Calculated properties

Compound, Space group, System, lab value, Functional, Remark, Result
Ni2GeSi, P4/mmm, -, -, MACE-MPA-0 (machine-learned potential), without LO-TO splitting, highest zone-center phonon 319 cm⁻¹
K3ClBr2, P3m1, P3m1 order with 12% unlike pairs, -, PBEsol, -, energy relative to the P-6m2 order with 38% unlike pairs 0.693 meV/atom
NaNbO3, Amm2, "-3% uniaxial strain along [010], other dimensions held", "unstrained NaNbO3 (Pbcm): smallest direct gap = 4.45 eV (295 K, spectroscopic ellipsometry)", PBEsol, -, calculated smallest direct gap 2.799 eV
Ta3SbO10, P4mm, -, -, PBEsol, -, lattice constant a 5.269 Å; lattice constant c 9.410 Å; density 5.242 g/cm³; mean distance to the nearest neighbour 1.902 Å
La2ScAlO6, P4/mmm, -, -, PBE, -, calculated band gap 2.95 eV
Sc3InO6, R3, -1.2% uniaxial strain along [0001], -, MACE-MPA-0 (machine-learned potential), -, volume 12.2 Å³ per atom
PdTaNbS6, -, 2D sheet, -, r²SCAN, -, work function 5.57 eV
PbSi2Ge3, Cm, -, -, MACE-MPA-0 (machine-learned potential), -, shear modulus (Hill average) 24.14 GPa; Young's modulus (Hill average) 63.08 GPa